With SCAN0, we obtain for hexagonal MgS (space group P6_3mc, hexagonal) (started as P63mc) a mean atomic volume of 22.3 Å3/atom. In the lab, MgS (Fm-3m) shows a volume of 17.61 Å³/atom (diffraction).
With mBEEF, we obtain for rhombohedral ZrZnF6 (space group R-3, rhombohedral) a mean atomic volume of 16.3 Å3/atom.
With GGA-PBEsol, we obtain for InGa5P2Sb4 (space group P3m1) (at 3 GPa) a mean atomic volume of 25.3 Å3/atom.
Calculations on orthorhombic Cu3Cr (space group Pmmn, orthorhombic) (+2% biaxial strain in the (001) plane) with PET-OMat-S (machine-learned potential) yield a mean atomic volume of 12.9 Å3/atom.
With Stillinger-Weber (force field), we obtain for trigonal HgCd5S5Te (space group P3m1, trigonal) a mean atomic volume of 26.2 Å3/atom.
Calculations on trigonal Mo3NbS2Se6 (space group P3m1, trigonal) with GFN1-xTB (tight binding) (remark: doubtful: it relaxed to a cell whose proportions differ from the given one's by over 8%) yield a mean atomic volume of 18.8 Å3/atom.
With GGA-PBEsol, we obtain for Ti2CuAl2 (space group I4mm) (-2% biaxial strain in the (001) plane) a mean atomic volume of 14.5 Å3/atom.
Calculations on monoclinic NiAu3Nb (space group C2/c, monoclinic) with r²SCAN yield a mean atomic volume of 16.1 Å3/atom.
With rev-vdW-DF2, we obtain for orthorhombic Co2S (space group Cmcm, orthorhombic) (at 2 GPa) a mean atomic volume of 13.3 Å3/atom.
With PET-OMat-S (machine-learned potential), we obtain for In2AlSe4 (space group P-42c) a mean atomic volume of 30.3 Å3/atom.
With GGA-PBEsol, we obtain for monoclinic CrZr5N6 (space group C2/m, monoclinic) (remark: not the ground state) a mean atomic volume of 11.3 Å3/atom.
Calculations on tetragonal Ru2EuSiP (space group I4mm, tetragonal) with GGA-PBEsol yield a mean atomic volume of 16.3 Å3/atom.
Calculations on trigonal Ag2CaS2 (space group P-3m1, trigonal) with r2SCAN+rVV10 yield a mean atomic volume of 20.4 Å3/atom.
Calculations on monoclinic C6H9N3O2 (space group P2_1, monoclinic) with r2SCAN+D3(BJ) yield a mean atomic volume of 8.4 Å3/atom. When it is measured, the volume is 8.85 Å³/atom (105 K, diffraction).
With GGA-PBEsol, we obtain for orthorhombic Pt2Mg4YSr (space group Amm2, orthorhombic) (+2% uniaxial strain along [100]) a mean atomic volume of 22.7 Å3/atom.
Calculations on orthorhombic Al2MgCo4Mn (space group Pmmm, orthorhombic) with GGA-PBEsol yield a mean atomic volume of 11.6 Å3/atom.
With HSE, we obtain for triclinic V2Mg2O7 (space group P-1, triclinic) (-0.5% uniaxial strain along [010]) a mean atomic volume of 12.1 Å3/atom. Experimentally, unstrained V2Mg2O7 (P-1) has a volume of 12.13 Å³/atom (diffraction).
With GGA-PBEsol, we obtain for monoclinic CuSr2P2O8 (space group C2/m, monoclinic) a mean atomic volume of 14.1 Å3/atom.
With SG4, we obtain for tetragonal SnBeLi2Se4 (space group I-4, tetragonal) (at 1.5 GPa) a mean atomic volume of 21.7 Å3/atom.
With r²SCAN, we obtain for rhombohedral SnB2VO6 (space group R-3, rhombohedral) (-0.8% uniaxial strain along [0001]) a mean atomic volume of 10.8 Å3/atom.
Calculations on Zr2PdMn3Al2 (space group P3m1) (+0.8% biaxial strain in the (10-10) plane) with GGA-PBEsol yield a mean atomic volume of 16.1 Å3/atom.
Calculations on CaCuZnGe2 (space group I-4m2) with optB88-vdW yield a mean atomic volume of 18.5 Å3/atom.
Calculations on monoclinic MoNbTi2C3 (space group Cm, monoclinic) with PET-OMat-S (machine-learned potential) yield a mean atomic volume of 11.8 Å3/atom.
With GGA-PBEsol, we obtain for tetragonal Al4CuNb5 (space group P4/mmm, tetragonal) a mean atomic volume of 16.0 Å3/atom.